| formula | symmetry | system | method | volume [Å³/atom] | observed |
|---|---|---|---|---|---|
| SnMgSiO5 | Amm2 | +2.4% uniaxial strain along [001] | PET-MAD-S 1.6 (machine-learned potential) | 11.2 | - |
| B2 TiNi | Pm-3m | - | DFT (LDA) | 12.7 | TiNi (P21/m): volume = 13.69 Å³/atom (diffraction) |